First-principles data

MnCo3 [P4/mmm, No. 123] by r²SCAN => DOS near EF (about ±0.2 eV) 0.823 states/eV per atom, spin polarization near EF -49.59 %, largest atomic spin magnetic moment 3.382 μ_B; vs experiment: Co0.75Mn0.25 (alloy, Fm-3m): ordered moment 0.6 μB (for Co, average moment)